Computed values

With HSEsol, we obtain for MgAg<sub>7</sub>BeIn<sub>23</sub>As<sub>16</sub>Se<sub>16</sub> (P-42m, No. 111) a density ρ of 5.66 g/cm3 and a signed distance to the hull of all other phases (positive above) of 18 meV/atom. With DFT-r2SCAN, we obtain for the (10-10) face of Cr<sub>2</sub>(TeO<sub>3</sub>)<sub>3</sub> (P6<sub>3</sub>/m, No. 176) a surface formation energy of 0.6 J/m2. Calculations on LiNbO3-type MgTiO<sub>3</sub> with r2SCAN+U yield a K<sub>0</sub> of 178 GPa. Experiment gives MgTiO3 (R-3) a bulk modulus of 161 GPa (single crystal, high-pressure single-crystal X-ray diffraction). With DFT-r2SCAN, we obtain for V<sub>4</sub>Ir (I4/m, No. 87) (remark: with spin-orbit coupling) a signed distance to the hull of all other phases (positive above) of 41 meV/atom. With r2SCAN+D4, we obtain for Bi<sub>2</sub>Ge<sub>3</sub>Te<sub>6</sub> (R-3m, No. 166) a computed minimum direct energy gap of 0.71 eV. Measurements on it find a band gap of 0.24 eV (0 K). Calculations on the (001) face of HgCd(SH)SCl (P2<sub>1</sub>/m, No. 11) with r2SCAN+rVV10 yield a semi-local DFT ionization potential (IP) of 5.87 eV and an EA (semi-local DFT) of 4.33 eV. Calculations on SmNb<sub>3</sub>O<sub>9</sub> (Pna2<sub>1</sub>, No. 33) with DFT-HSE06 (remark: 4f levels left out) yield a computed minimum direct energy gap of 3.62 eV. Calculations on Hg<sub>3</sub>ZnS<sub>4</sub> (I-42m, No. 121) with DFT-r2SCAN yield a ΔE<sub>f</sub> of -0.4 eV/atom. With DFT-HSE06, we obtain for Mg<sub>2</sub>In<sub>3</sub>S<sub>6</sub> (P1, No. 1) a computed band-gap energy of 3.1 eV. Calculations on the (111) face of LiMg<sub>3</sub>Pd<sub>8</sub>Sn<sub>4</sub> (Pm-3m, No. 221) with DFT-r2SCAN yield a surface formation energy of 1.1 J/m2. With DFT-r2SCAN, we obtain for HfTi<sub>3</sub>PtB<sub>7</sub> (P-3m1, No. 164) a cell volume per atom of 10 Å3/atom. With DFT-r2SCAN, we obtain for ReNi<sub>23</sub>Si<sub>8</sub> (P4/mmm, No. 123) a K<sub>0</sub> of 241 GPa. Calculations on HgBeF<sub>4</sub> (Ama2, No. 40) with DFT-r2SCAN yield a density ρ of 6.44 g/cm3, a signed distance to the hull of all other phases (positive above) of 18 meV/atom and a cohesive energy E<sub>c</sub> of 3.84 eV/atom. Calculations on the (100) face of Rh<sub>2</sub>SnTe (P2<sub>1</sub>, No. 4) with DFT-r2SCAN yield a r2SCAN E<sub>ads</sub>(H<sub>2</sub>, molecular) of -0.28 eV. Calculations on CuAu<sub>2</sub>O<sub>4</sub> (I4<sub>1</sub>/a, No. 88) with r2SCAN+U+rVV10 yield a K<sub>0</sub> of 131 GPa. Calculations on Cm<sub>3</sub>NbO<sub>7</sub> (C222<sub>1</sub>, No. 20) with DFT-r2SCAN yield a density ρ of 9.88 g/cm3, a signed distance to the hull of all other phases (positive above) of -11 meV/atom and a cohesive energy E<sub>c</sub> of 6.84 eV/atom.